We ran WC on a (110) film of CaHg (about 10 Å thick, with Cd for the outermost Hg) and found that its density of states within about 0.2 eV of the Fermi energy is 0.767 states/eV per atom. We ran MS-PBEl on HfNiAl$_5$ in P4/mmm and found that its density of states within about 0.4 eV of the Fermi energy is 0.386 states/eV per atom. When a neutral As monovacancy (site 3 of 8) in Ga$_3$Al$_5$As$_8$ in Pm (32-atom cell) is calculated with PBEsol (remark: doubtful: the moment doesn't fit the electron count, so bands are partly filled on this k-mesh), the net spin magnetisation per cell is 0.556 μB and the largest local spin magnetic moment μ$_{spin}$ is 0.063 μB. We ran r2SCAN+D3(BJ) on MgZn$_4$O$_5$ in Immm (remark: doubtful) and found that its orientationally averaged effective hole mass (harmonic average) is 1.031 m0. When the WCr$_5$(100) surface in C2/m (8.6 Å film) is calculated with r2SCAN, the WF is 4.25 eV. We ran MS1 on a neutral Zr monovacancy (site 1 of 2) in Zr$_2$InS$_4$ in P2/m (28-atom cell, from the pure elements) (remark: doubtful: it includes the strain energy of another functional's geometry) and found that its formation energy is 3.29 eV. When In$_6$P$_4$SbAs in Pm is calculated with r2SCAN, the In$_3$P$_2$As–In$_3$P$_2$Sb mixing energy (Pmm2 endmembers as reference) is 1.186 meV per atom. When the (110) surface of Ag2CdSiS2Se2 in Fmm2 (11.3 Å film) is calculated with HSE06, the calculated minimum direct band gap is 1.942 eV. When Sc$_3$Ga in Pm$\bar{3}$m is calculated with r2SCAN+SOC, the average volume per atom is 20.9 Å^3/atom. We ran optB86b-vdW+SOC on Co$_2$AgCu in I4/mmm and found that its density of states within about 0.2 eV of the Fermi energy is 1.125 states/eV per atom, its largest local spin magnetic moment μ$_{spin}$ is 1.736 μB and its magnitude of the largest atomic orbital magnetic moment is 0.109 μB. We ran rVV10 on a neutral Br interstitial in ZrBr2I2 in C2/c (30-atom cell) and found that its displacement d$_{max}$ of the most displaced host atom is 0.846 Å. When the NbPt$_6$Ni$_2$(100) surface in C2/m (5.5 Å film) is calculated with r2SCAN, the WF is 5.13 eV. We ran r2SCAN on the (100) surface of PtPd8Zn2 in C2/m (20.1 Å film) and found that its calculated band gap E$_g$ is 0.00 eV. We ran r2SCAN+rVV10 on Si on the C site (site 1 of 2) in Ti$_8$C$_4$NO$_3$ in R$\bar{3}$m (6.25% Si) and found that its density of states within about 0.4 eV of the Fermi energy is 0.377 states/eV per atom. When B on the O site (4-fold site) in Pb$_3$O$_4$ in Pbam (1 in 16) is calculated with r2SCAN, the substitution energy is 6.10 eV. When a neutral Al vacancy (site 2 of 3) in In4GaAl3N8 in Cm (32-atom cell) is calculated with LDA (remark: doubtful: the cell, or its vacuum, may be too small for this result), the calculated widest gap in the density of states around E$_F$ is 0.559 eV and the calculated HOMO-LUMO energy gap ΔE$_{HL}$ is 0.090 eV. We ran HSE06 on Sr on the Pb site (site 3 of 3) in Pb$_3$HfZr$_2$O$_9$ in P3m1 (1 in 9) and found that its calculated widest gap in the density of states around E$_F$ is 4.425 eV and its calculated HOMO-LUMO energy gap ΔE$_{HL}$ is 4.425 eV. We ran HSE06 on Sb on the As site in Ge$_2$As$_2$Te$_5$ in P$\bar{3}$m1 (1 in 8) and found that its calculated widest gap in the density of states around E$_F$ is 0.515 eV and its calculated HOMO-LUMO energy gap ΔE$_{HL}$ is 0.515 eV. In the lab, Sc2S3 (Fddd) shows an optical gap of 2.53 eV (at an unstated temperature, by diffuse reflectance, on a powder). We ran HSE06 on Si on the S site (site 2 of 2) in Sc$_2$S$_3$ in Fddd (1 in 24) and found that its calculated widest gap in the density of states around E$_F$ is 0.974 eV, its calculated HOMO-LUMO energy gap ΔE$_{HL}$ is 0.974 eV, its net spin magnetisation per cell is 2 μB and its largest local spin magnetic moment μ$_{spin}$ is 0.777 μB. When a film, in (10$\bar{1}$0) orientation, of KCoCl$_3$ (about 12 Å thick (on the ordered crystal's own axes), with Cs for the outermost K) is calculated with PBEsol, the mean nearest-neighbour distance is 2.580 Å, the out-of-plane distance between the outermost atoms is 9.811 Å and the distance from a substituted site to the nearest host atom in the film is 3.397 Å. We ran r2SCAN on Pt on the Rh site in Ti$_3$IrRhIn$_3$ in P3 (1 in 6) and found that its density of states within about 0.4 eV of the Fermi energy is 0.548 states/eV per atom. We ran HISS on the La$_3$Cu(100) surface in Imm2 (5.4 Å film) and found that its WF is 3.03 eV. When Hf on the Zr site in ZrMn$_4$In in F$\bar{4}$3m (1 in 4) is calculated with HSE06, the density of states within about 0.4 eV of the Fermi energy is 0.418 states/eV per atom, the electron spin polarization in an energy window around E$_F$ is -35.09 %, the net spin magnetisation per cell is 58.73 μB and the largest local spin magnetic moment μ$_{spin}$ is 4.164 μB. We ran HSE06 on ScHfGa$_6$ in P4/mmm and found that its density of states within about 0.4 eV of the Fermi energy is 0.276 states/eV per atom. We ran r2SCAN on a neutral Ga vacancy (site 2 of 5) in Ga5AlAsSb5 in P3m1 (36-atom cell) and found that its average nearest-neighbor outward relaxation at the defect site is -0.293 Å and its displacement d$_{max}$ of the most displaced host atom is 0.324 Å. When Cs$_3$RbPd$_2$H$_8$ in P$\bar{4}$ is calculated with HSE06 (remark: doubtful: it includes the strain energy of another functional's geometry), the ΔE$_f$ is -0.35 eV/atom. When the Ba$_4$GeBr$_4$(001) surface in C2/m (10.0 Å film) is calculated with HSE06, the surface energy per unit area is 0.09 J/m^2. When TiRh4Al5 in P4/mmm is calculated with PET-OMAD-S (machine-learned potential), the softest optical mode frequency at q = 0 (negative if unstable) is 73.29 1/cm. When In on the Nb site in B1 NbC (1 in 16) is calculated with HSE06, the density of states within about 0.4 eV of the Fermi energy is 0.301 states/eV per atom. When Bi on the Mn site in LiCu$_3$MnSe$_4$ in P$\bar{4}$3m (1 in 4) is calculated with LDA (remark: doubtful: it includes the strain energy of another functional's geometry), the substitution energy is 2.13 eV. When the UPt(001) surface in Cmcm (9.9 Å film) is calculated with PBEsol, the mean nearest-neighbour distance is 2.613 Å, the slab thickness between the outermost nuclei is 7.884 Å and the shortest interatomic distance d$_{min}$ is 2.598 Å. We ran r2SCAN on CrFe$_2$GaC in P4/mmm and found that its density of states within about 0.4 eV of the Fermi energy is 0.664 states/eV per atom, its electron spin polarization in an energy window around E$_F$ is -30.28 % and its largest local spin magnetic moment μ$_{spin}$ is 2.235 μB.